Simulation summary

Sc2SeSi in R-3m by HSE06 → theoretical band gap 0.0 eV
CuInSSe in I2_12_12_1 by HSE06 → theoretical band gap 1.0 eV [measured: CuInSSe (I-42d): band gap = 1.25 eV (powder, diffuse reflectance)]
Ga2O7Si2 in P-1 by HSE06 → theoretical band gap 5.8 eV
AgHg2InTe4 in I-42m by HSE06 → theoretical band gap 0.4 eV
AlW5 in Cmmm by revTPSS → theoretical band gap 0.0 eV
AlTa2O6 in Cmmm by r2SCANh → theoretical band gap 1.1 eV
CsCl-type cadmium(II) oxide by HSE06 → theoretical band gap 0.0 eV [measured: CdO (Fm-3m): optical gap = 2.5 eV (direct)]
AuPSi in R3m by G0W0 with spin-orbit coupling → theoretical band gap 1.4 eV
Mg4SeTe3 in P-4m2 by HSE06 → theoretical band gap 3.1 eV
Cu2MgS3SiTe in Cm by HSE06 → theoretical band gap 2.1 eV
Bi2GeTe4 in R3m by r2SCAN+rVV10 (remark: without spin-orbit coupling) → theoretical band gap 0.5 eV [measured: Bi2GeTe4 (R-3m): optical gap = 0.23 eV (298 K)]
Hf2Pd in I4/mmm by r2SCAN → theoretical band gap 0.0 eV